Q: What does PBE0 give for KTP-type potassium titanyl arsenate?
A: The calculated least direct gap is 5.80 eV.
Experimentally, it has an optical gap of 3.22 eV (along b, polarized transmission).

Task: estimate the vdW-DF2 result for δ-YH2 (Fm-3m).
Answer: lattice constant a 5.287 Å
In the lab, it shows a = 5.205 Å.

Q: What does rev-vdW-DF2 give for B1 scandium nitride?
A: The calculated band gap is 0.00 eV.
Experiment gives it a band gap of 0.9 eV.

Task: estimate the DFT (LDA) result for hexagonal lutetium manganite (P63cm, No. 185).
Answer: calculated least direct gap 0.57 eV
Measurements on LuMnO3 (P63cm) find a smallest direct gap of 1.5 eV (film, direct Tauc plot).

Q: What does HSEsol give for orthorhombic bixbyite manganese(III) oxide?
A: The volume is 10.1 Å³/atom.
Experimentally, Mn2O3 (Pbca) has a volume of 10.43 Å³/atom (diffraction).

Q: What does DFT-PBE give for cubic cobalt(II) oxide (Fm-3m, No. 225)?
A: The energy of formation is -0.61 eV/atom.
When CoO (Fm-3m) is measured, the formation enthalpy is -237.9 kJ/mol (cubic, 298.15 K).

Q: What does rev-vdW-DF2 give for hexagonal Laves phase zirconium dialuminide?
A: The volume is 17.6 Å³/atom.

Task: estimate the AM05 result for SiB6 (Pm-3m).
Answer: volume 9.9 Å³/atom
In experiments on it, the volume is 10.06 Å³/atom (diffraction).

Task: estimate the MS2 result for alpha-potassium lutetium tungstate (remark: without LO-TO splitting).
Answer: top optical phonon 939 cm-1

Task: estimate the B3LYP result for Bi4Ge3O12 (I-43d).
Answer: lattice constant a 10.750 Å
When it is measured, a = 10.497 Å (diffraction).

Task: estimate the MS2 result for inverse Heusler Fe2CoSi (F-43m).
Answer: spin moment of Fe 2.62 μB and spin moment of Co 1.17 μB

Task: estimate the LAK result for Sr-122 (I4/mmm, No. 139).
Answer: volume 21.1 Å³/atom
In experiments on it, the volume is 19.04 Å³/atom (diffraction).

Q: What does DFT-PBEsol give for Al2NiY (Cmcm, No. 63)?
A: The volume is 17.3 Å³/atom.

Q: What does HSE06+D3 give for ZrCuCsS3 (Cmcm, No. 63)?
A: The volume is 22.6 Å³/atom.

Task: estimate the DFT-PBE result for hexagonal Laves phase Mg2Ca.
Answer: lattice constant a 6.248 Å and lattice constant c 10.035 Å
In the lab, it shows a = 6.253, c = 10.143 Å (diffraction).

Task: estimate the optB86b-vdW result for lanthanum calcium oxyborate (Cm, No. 8).
Answer: calculated least direct gap 4.43 eV